{"compound": "C₁₁H₇N", "space_group": "P2₁, No. 4", "system": "+2.25% (001) biaxial strain", "method": "r²SCAN+D4", "volume [Å³ per atom]": 10.3, "observed": "unstrained C11H7N (P21): volume = 10.20 Å³/atom (100 K, diffraction)"}
{"compound": "SrPt3B", "space_group": "P4mm", "method": "GGA-PBEsol", "volume [Å³ per atom]": 16.2}
{"compound": "PtV₂Ge₄", "space_group": "R-3m, No. 166", "system": "constrained to the PtNi₂Ge₄ lattice", "method": "HSE06 hybrid DFT", "magnetic moment [μB per atom]": 0.64}
{"compound": "La₂Rh₃Cd", "space_group": "R-3m, No. 166", "method": "vdW-DF3-opt1", "formation energy [eV per atom]": -0.58}
{"compound": "SnGe₂Si₂", "space_group": "Imm2, No. 44", "method": "SevenNet-0 (machine-learned potential)", "elastic Debye temperature [K]": 255.4}
{"compound": "Rb₃NaAu₂Bi₂", "space_group": "Pm, No. 6", "method": "PBEsol+D3(BJ)", "electron effective mass [electron masses]": 0.22}
{"compound": "CsHS (cesium hydrosulfide)", "space_group": "P2₁/m, No. 11", "method": "SCAN", "remark": "doubtful: it includes the strain energy of another functional's geometry", "formation energy [eV per atom]": -0.95, "observed": "CsHS (Pm-3m): formation enthalpy = -263 kJ/mol (298 K)"}
{"compound": "KNi2Te2", "space_group": "I4/mmm", "method": "vdW-DF-cx", "volume [Å³ per atom]": 23.1}
{"compound": "Co₂Pd₂Mn", "space_group": "I4mm, No. 107", "method": "AM05", "density of states within about 0.2 eV of the Fermi level [states/eV per atom]": 0.970, "spin polarisation near the Fermi level [%]": -17.02, "largest spin moment on one atom [μB]": 3.357}
{"compound": "MoWN4", "space_group": "P-6m2", "system": "+3% biaxial strain in the (11-20) plane", "method": "r2SCAN meta-GGA", "volume [Å³ per atom]": 9.9}
{"compound": "Ca2PtZn2", "space_group": "Immm", "method": "r2SCAN meta-GGA", "density of states within about 0.2 eV of the Fermi level [states/eV per atom]": 0.563}
{"compound": "Ta₂InSe₂S₂", "space_group": "Cm, No. 8", "method": "r2SCAN meta-GGA", "volume [Å³ per atom]": 23.4}
{"compound": "La₃Cu₄Ga₄", "space_group": "I-43m, No. 217", "method": "DFT-LDA", "remark": "doubtful: it includes the strain energy of another functional's geometry", "formation energy [eV per atom]": -0.39}
{"compound": "ZrS₂ (zirconium disulfide)", "system": "freestanding sheet, constrained to the SnS₂ lattice", "method": "CHGNet 0.3.0 (machine-learned potential)", "lowest optical phonon at the zone centre (negative if imaginary) [cm⁻¹]": 177.0}
{"compound": "Ge₂Bi₂Se₅", "space_group": "Cm, No. 8", "method": "BLYP", "remark": "doubtful: it includes the strain energy of another functional's geometry", "formation energy [eV per atom]": -0.21}
{"compound": "Nb8Au", "space_group": "I4/mmm", "method": "GGA-PBEsol", "bulk modulus [GPa]": 190}
{"compound": "Mn₃FeCoGe₃", "space_group": "P6₃22, No. 182", "method": "GGA-PBEsol", "magnetic moment [μB per atom]": 1.32}
{"compound": "C₇H₇NO₂S₄", "space_group": "P2₁/c, No. 14", "method": "HSE06+D3", "volume [Å³ per atom]": 12.2, "observed": "volume = 11.97 Å³/atom (100 K, diffraction)"}
{"compound": "YWAs₃", "space_group": "P2₁/m, No. 11", "system": "-1.5% (001) biaxial strain", "method": "GGA-PBEsol", "energy relative to the unstrained cell [meV/atom]": 2.268, "mean in-plane stress, positive in tension [GPa]": -0.766}
{"compound": "YPt₂Ge₂", "space_group": "P4/nmm, No. 129", "method": "rev-vdW-DF2", "remark": "doubtful: it relaxed to a cell whose proportions differ from the given one's by over 8%", "volume [Å³ per atom]": 18.7}
{"compound": "hcp Ni", "space_group": "P63/mmc", "system": "-1.5% uniaxial strain along [0001]", "method": "MEAM (force field)", "energy relative to the unstrained cell [meV/atom]": 2.591, "uniaxial stress, positive in tension [GPa]": -5.085}
{"compound": "NbNi", "space_group": "P4/mmm, No. 123", "system": "constrained to the NbPd lattice", "method": "r2SCAN meta-GGA", "mean distance to the nearest neighbour [Å]": 2.797, "mean distance from the Ni site to its 12 nearest neighbours [Å]": 2.835}
{"compound": "Na₅InF₈", "space_group": "I-4, No. 82", "method": "GGA-PBEsol", "volume [Å³ per atom]": 11.7}
{"compound": "BaAg₂MnSe₄", "space_group": "I222, No. 23", "method": "GGA-PBEsol", "volume [Å³ per atom]": 24.3}